First-principles data

SnPbSi<sub>4</sub>C<sub>2</sub>Ge<sub>4</sub> (space group Cm)
functional: r2SCAN
theoretical density: 5.229 g/cc
average nearest-neighbor distance: 2.194 Å
unit-cell parameter a: 19.94 Å
b lattice parameter: 3.829 Å
c: 6.642 Å
β angle of the conventional unit cell: 109.5 degrees

Ga4BAs5 (space group I-4m2), +2% uniaxial strain along [100], other dimensions held
functional: CHGNet 0.3.0 (machine-learned potential)
lowest zone-center optical phonon frequency (negative if imaginary): -73.32 cm⁻¹

FeB (space group Cmcm)
functional: AM05
density of states N(E) averaged over approximately E<sub>F</sub> ± 0.2 eV: 0.807 states/eV per atom
mean Fermi velocity ⟨v<sub>F</sub>⟩: 2.447 10⁵ m/s
degree of spin polarisation around E<sub>F</sub>: -56.87 %
highest spin moment of any atom: 1.127 μB
lab value: FeB (Pnma): ordered moment 1.1 μB (for Fe, 4 K, magnetisation)

Mn<sub>2</sub>FeC<sub>6</sub>As<sub>6</sub> (space group P-31m)
functional: HISS
calculated VBM–CBM gap: 0.8 eV

ScRhPdCd (space group F-43m)
functional: PBEsol+SOC
density of states N(E) averaged over approximately E<sub>F</sub> ± 0.2 eV: 0.550 states/eV per atom

Ti<sub>6</sub>HfSiC<sub>4</sub> (space group P-6m2), fixed Ti<sub>6</sub>AlSiC<sub>4</sub> cell
functional: r2SCAN
density of states N(E) averaged over approximately E<sub>F</sub> ± 0.4 eV: 0.404 states/eV per atom

WRuAl<sub>2</sub> (space group Ama2)
functional: r2SCAN
λ<sub>ep</sub>: 0.703
electronic mean free path ℓ at 300 K: 1.932 nm

orthorhombic CsPbBr3 (space group Pnma), +0.8% uniaxial strain along [001]
functional: r2SCAN
remark: without LO-TO splitting
top zone-centre optical mode: 147 cm⁻¹

Ta<sub>2</sub>Nb<sub>3</sub>W (space group Cm)
functional: HSE12s
density of states N(E) averaged over approximately E<sub>F</sub> ± 0.4 eV: 1.019 states/eV per atom
mixing enthalpy with respect to C2/m Ta<sub>5</sub>W and C2/m Nb<sub>5</sub>W: 10.75 meV atom⁻¹

BaFe<sub>2</sub>C<sub>2</sub> (space group I4/mmm), biaxially strained by +3% in the (001) plane
functional: HSE06
density of states N(E) averaged over approximately E<sub>F</sub> ± 0.2 eV: 0.186 states/eV per atom
energy relative to the unstrained structure: 32.45 meV atom⁻¹
mean in-plane stress (negative in compression): 12.15 GPa

LiZrRhGe (space group F-43m)
functional: RPA@r2SCAN
formation energy from the elements: -0.8 eV per atom

Ni<sub>2</sub>SnIn (space group P4/mmm)
functional: HSE06
V/N: 15 Å³/atom

2H-AlP, biaxially strained by +1% in the (0001) plane
functional: PET-OMat-S (machine-learned potential)
energy relative to the unstrained structure: 2.456 meV atom⁻¹
mean in-plane stress (negative in compression): 1.846 GPa

YGaH6 (space group R-3m), +2% biaxial strain in the (0001) plane, other dimensions held
functional: LAK
density of states N(E) averaged over approximately E<sub>F</sub> ± 0.2 eV: 0.049 states/eV per atom

Zn<sub>4</sub>SiGeO<sub>8</sub> (space group F-43m)
functional: rigid-ion Morse (force field)
Hill shear modulus: 95.95 GPa
E<sub>VRH</sub>: 246.1 GPa
elastic stiffness constant C<sub>11</sub>: 284.1 GPa
elastic stiffness constant C<sub>12</sub>: 140.6 GPa
elastic stiffness constant C<sub>44</sub>: 116.6 GPa
Voigt-Reuss-Hill Poisson ratio ν<sub>VRH</sub>: 0.282

Ba<sub>2</sub>GaVO<sub>6</sub> (space group Fm-3m)
functional: mBEEF
V/N: 12 Å³/atom

Ca2Ni3As (space group R-3m)
functional: TM
V/N: 16 Å³/atom

NbTaCN (space group P31m)
functional: PET-OMat-S (machine-learned potential)
formation energy from the elements: -0.7 eV per atom

SrFe<sub>2</sub>O<sub>6</sub> (space group P-31m)
functional: PBEsol+U
remark: not the ground state
highest spin moment of any atom: 2.687 μB

Ta<sub>2</sub>Li (space group P2<sub>1</sub>/m), at 15 gigapascals
functional: r2SCAN
density of states N(E) averaged over approximately E<sub>F</sub> ± 0.2 eV: 0.768 states/eV per atom

Ga<sub>2</sub>AsPSe<sub>6</sub>Te<sub>2</sub> (space group P1)
functional: PET-OMat-S (machine-learned potential)
formation energy from the elements: -0.2 eV per atom

KMg<sub>4</sub>Sb<sub>3</sub> (space group P4/mmm)
functional: LDA
effective mass of electrons: 0.36 mₑ

LaRu (space group P6<sub>3</sub>/mmc)
functional: PBEsol
lowest zone-center optical phonon frequency (negative if imaginary): 50.78 cm⁻¹
ρ<sub>ab</sub> (phonon-limited, 300 K): 58.17 μΩ-cm
phonon contribution to the c-axis resistivity at 300 K: 6.484 μΩ-cm
λ<sub>ep</sub>: 0.548
electronic mean free path ℓ at 300 K: 7.927 nm

CsClF6 (space group R-3), +1.6% biaxial strain in the (0001) plane
functional: PBEsol
lowest zone-center optical phonon frequency (negative if imaginary): 31.33 cm⁻¹
average high-frequency dielectric constant: 2.377
long-wavelength refractive index n<sub>∞</sub> averaged over polarisation directions: 1.542
birefringence Δn (n<sub>e</sub> − n<sub>o</sub>): 0.029